{"formula": "Mg2LaZn4", "sg": "I4/mmm", "case": "V(Mg)^0 center, 28 atoms per supercell", "xc": "r2SCAN+rVV10", "D(E) averaged from about 0.4 eV below to about 0.4 eV above EF [states/eV per atom]": 0.422}
{"formula": "AuGa5Te8", "sg": "P-42m", "xc": "SG4", "elastic stiffness constant C13 [GPa]": 24.65, "elastic stiffness constant C33 [GPa]": 47.89, "elastic stiffness constant C44 [GPa]": 20.65, "ν_VRH": 0.280}
{"formula": "TiFePt2", "case": "film, in (100) orientation,, ~8 Å slab cut parallel to {110} of the tetragonal parent structure, with Ru occupying the outermost Fe sites", "xc": "LDA", "WF [eV]": 4.70}
{"formula": "Pt3Pd2Zn4", "sg": "P-3m1", "case": "V(Pd)^0 center, 36 atoms per supercell", "xc": "HSE06", "D(E) averaged from about 0.4 eV below to about 0.4 eV above EF [states/eV per atom]": 0.234}
{"formula": "MoSSe", "sg": "R3m", "case": "two-dimensional crystal, number of layers: 2", "xc": "HSE06+D3", "CBM effective mass [m_0]": 0.44}
{"formula": "Hf3Zr2MnGaSb2", "sg": "Amm2", "xc": "LDA (VWN)", "D(E) averaged from about 0.4 eV below to about 0.4 eV above EF [states/eV per atom]": 0.634, "spin polarisation in the vicinity of the Fermi level [%]": 15.06, "largest on-site spin moment [Bohr magnetons]": 3.507}
{"formula": "Y5S6", "sg": "C2/m", "xc": "LAK", "D(E) averaged from about 0.4 eV below to about 0.4 eV above EF [states/eV per atom]": 0.355}
{"formula": "MgMnGe", "sg": "P4/nmm", "xc": "PBEsol", "D(E) averaged from about 0.2 eV below to about 0.2 eV above EF [states/eV per atom]": 0.547, "spin polarisation in the vicinity of the Fermi level [%]": -19.14, "largest on-site spin moment [Bohr magnetons]": 2.003, "experiment": "ordered moment 3.3 μB (powder, for Mn, 2 K, neutron diffraction)"}
{"formula": "Cd6HgS6Se", "sg": "R3m", "case": "V(S)^0 center (site 2 of 6), 42-atom cell, chemical potentials of the pure elements", "xc": "MACE-MPA-0 (machine-learned potential)", "energy of formation [eV]": 2.67}
{"formula": "KBiO2", "sg": "C2/c", "xc": "PBEsol", "calculated minimum direct band gap [eV]": 1.691}
{"formula": "Sc4STe5", "sg": "C2/m", "case": "(010) surface, t_film = 7.8 Å", "xc": "HSE06", "EA [eV]": 4.29}
{"formula": "TiIn", "sg": "Pmma", "case": "(110) surface, 10.2 Å film", "xc": "HSEsol", "D(E) averaged from about 0.2 eV below to about 0.2 eV above EF [states/eV per atom]": 0.588}
{"formula": "β-W-type Nb3In", "case": "Pd(In) center, substituted fraction x = 1/8", "xc": "HISS", "D(E) averaged from about 0.4 eV below to about 0.4 eV above EF [states/eV per atom]": 0.861}
{"formula": "In6P4AsSb", "sg": "C2", "case": "V(P)^0 center (site 4 of 4), 36-atom cell, chemical potentials of the pure elements", "xc": "r2SCAN+D3(BJ)-ATM", "energy of formation [eV]": 2.23}
{"formula": "TiWO3", "sg": "C2/m", "case": "(100) surface, t_film = 10.4 Å", "xc": "LDA+U", "remark": "doubtful: it includes the strain energy of another functional's geometry", "γ_surf [J/m2]": 1.59}
{"formula": "PtNi3Ge2", "sg": "P4mm", "xc": "vdW-DF-cx", "D(E) averaged from about 0.4 eV below to about 0.4 eV above EF [states/eV per atom]": 0.307}